Q: What does vdW-DF-C09 give for the rhombohedral Co4 Rh3 (112̄0) surface (R3m) (6.5 Å film)?
A: The net magnetic moment μ is 1.14 μ_B/atom.

Q: What does r²SCAN+D3(BJ)-ATM give for monoclinic Mo2 Nb2 S10 W1 (Cm)?
A: The density of states N(E) averaged over approximately E_F ± 0.4 eV is 0.348 states/eV per atom.

Q: What does r2SCAN meta-GGA give for a neutral Fe vacancy (site 2 of 2) in Fe6AlGe (P-6m2) (24-atom cell)?
A: The density of states N(E) averaged over approximately E_F ± 0.4 eV is 0.583 states/eV per atom, the spin polarization near the Fermi level is -40.44 %, the net spin magnetic moment per cell is 43.26 Bohr magnetons and the highest spin magnetic moment among all atomic sites is 2.742 Bohr magnetons.

Task: estimate the r2SCAN meta-GGA result for tetragonal Co4 Ti3 V1 (P4/mmm).
Answer: net magnetic moment μ 0.60 μ_B/atom

Q: What does MACE-MPA-0 (machine-learned potential) give for tetragonal Ba2 S4 V1 (I4/mmm)?
A: The stiffness matrix element C44 is 24.46 GPa, the ν_H is 0.308, the aggregate compressional wave velocity V_P is 4.621 km s⁻¹, the aggregate shear-wave velocity V_S is 2.433 km s⁻¹ and the Debye temperature from elastic constants is 277.4 K.

Q: What does HISS give for the orthorhombic Bi1 Mn1 O3 (1 0 0) surface (Pnma) (8.4 Å film)?
A: The highest spin magnetic moment among all atomic sites is 3.542 Bohr magnetons.

Q: What does DFT (PBEsol) give for the Ba_Sr defect in trigonal As2 La1 Pd2 Sr1 (P3̄m1) (1 in 4)?
A: The density of states N(E) averaged over approximately E_F ± 0.4 eV is 0.358 states/eV per atom.

Q: What does HSE06 hybrid DFT give for P substituting for In in chalcopyrite AgInSe2 (I-42d) (1 in 10)?
A: The substitutional energy is 3.22 eV.

Task: estimate the DFT (PBEsol) result for tetragonal Ag8 In1 (I4/mmm).
Answer: E_f -0.03 eV atom⁻¹

Task: estimate the DFT (PBEsol) result for the orthorhombic Co3 Cu3 Ni1 (0 1 0) surface (Imm2) (3.5 Å film).
Answer: surface formation energy 2.37 J m-2

Task: estimate the PBE0 result for MgZn5GeO8 (Immm) (remark: doubtful: it includes the strain energy of another functional's geometry).
Answer: formation energy referenced to the Fm3̄m phases of Mg₆GeO₈ and Zn₆GeO₈ -0.785 meV/atom

Task: estimate the optB88-vdW+SOC result for tetragonal Co2 Ge2 U1 (I4/mmm).
Answer: density of states N(E) averaged over approximately E_F ± 0.4 eV 1.954 states/eV per atom and highest spin magnetic moment among all atomic sites 0.005 Bohr magnetons

Q: What does r2SCAN meta-GGA give for monoclinic Au2 Ir2 Mg8 Rh3 Ru1 (Pm)?
A: The computed E_gap is 0.00 eV.

Q: What does BEEF-vdW give for the (11-20) surface of RbCaCl3 (R3c) (7.5 Å film)?
A: The E_vac − E_CBM is 2.56 eV.

Task: estimate the DFT (PBEsol) result for monoclinic Co2 Ge3 Hf4 Ni2 Si5 (Cm).
Answer: computed E_gap 0.00 eV

Task: estimate the r2SCAN meta-GGA result for orthorhombic Cu2 Si1 Te3 (Imm2).
Answer: lattice constant a 4.232 Å, b lattice parameter 12.50 Å, length of lattice vector c 5.906 Å, calculated density 5.721 g cm⁻³, average nearest-neighbor distance 2.538 Å and shortest nearest-neighbor distance 2.520 Å
Measurements on Cu2 Si1 Te3 (cubic) find a density of 5.47 g/cm³ (possibly tetragonal).

Q: What does r²SCAN+rVV10 give for monoclinic Mo2 S3 Se3 Ta1 (Cm)?
A: The density of states N(E) averaged over approximately E_F ± 0.2 eV is 0.321 states/eV per atom.

Task: estimate the HSE06 hybrid DFT result for rhombohedral K1 La1 S2 (R3̄m).
Answer: computed largest energy gap near the Fermi level 3.525 eV and computed E_gap (HOMO-LUMO) 3.525 eV
Measurements on K1 La1 S2 (R-3m) find a band gap of 3.82 eV (doped, band edge in photoluminescence excitation).

Q: What does DFT (PBEsol) give for orthorhombic Ni5 V3 (Pbam)?
A: The density of states N(E) averaged over approximately E_F ± 0.4 eV is 1.042 states/eV per atom.

Task: estimate the OFR2 result for rhombohedral O3 Ru1 Ti1 (R3̄).
Answer: computed largest energy gap near the Fermi level 0.274 eV and computed E_gap (HOMO-LUMO) 0.274 eV

Task: estimate the r²SCAN+rVV10 result for tetragonal Co1 Ni2 Zn1 (I4/mmm).
Answer: E_f -0.06 eV atom⁻¹

Q: What does r2SCAN meta-GGA give for the V_Ru⁰ defect in rhombohedral C3 Ru2 Ti5 (R3̄m) (40-atom cell, from the pure elements)?
A: The energy of formation is 1.85 eV.

Q: What does HSE06 hybrid DFT give for the orthorhombic Sb4 Se1 Te5 (1 0 0) surface (Imm2) (6.5 Å film) (remark: doubtful: it includes the strain energy of another functional's geometry)?
A: The surface formation energy is 0.14 J m-2.

Q: What does HISS give for the (100) surface of BaAu4As2 (C2/m) (12.0 Å film)?
A: The workfunction is 3.99 eV.

Q: What does r2SCAN meta-GGA give for a (001) slab of Hf1 O4 Sn1 (about 10 Å thick (on the ordered crystal's own axes), with S for the outermost O)?
A: The E_vac − E_CBM is 5.58 eV.

Q: What does r2SCAN meta-GGA give for the V_Cs⁰ defect in cubic Br6 Cs2 Ta1 (Fm3̄m) (36-atom cell)?
A: The average nearest-neighbor outward relaxation at the defect site is 0.012 Å and the maximum host-atom displacement is 0.042 Å.

Task: estimate the DFT (PBEsol) result for a (101) slab of Ir3 Si1 (about 11 Å thick, with Ru for the outermost Ir).
Answer: density of states N(E) averaged over approximately E_F ± 0.2 eV 0.809 states/eV per atom

Q: What does r2SCAN meta-GGA give for monoclinic Ni7 Pd2 Rh1 (C2)?
A: The avg. distance from Rh to its 12 NNs is 2.545 Å and the avg. distance from Ni to its 12 NNs is 2.556 Å.

Q: What does OFR2 give for the Ga_Sb⁰ defect (site 3 of 6) in orthorhombic Ga5 In3 P2 Sb6 (Pmm2) (32-atom cell)?
A: The computed E_gap (HOMO-LUMO) is 0.000 eV.

Q: What does r2SCAN meta-GGA give for a sheet of PtSSe (remark: doubtful)?
A: The ionization energy is 6.02 eV.

Task: estimate the SevenNet-0 (machine-learned potential) result for the Al_Fe defect in cubic Au1 Fe4 Zr1 (F4̄3m) (1 in 16).
Answer: substitutional energy -1.08 eV

Q: What does r²SCAN+rVV10 give for the Si_Ga defect (4-fold site) in orthorhombic Fe1 Ga4 Sr1 (Pmma) (1 in 16) (remark: doubtful: it includes the strain energy of another functional's geometry)?
A: The substitutional energy is 0.01 eV.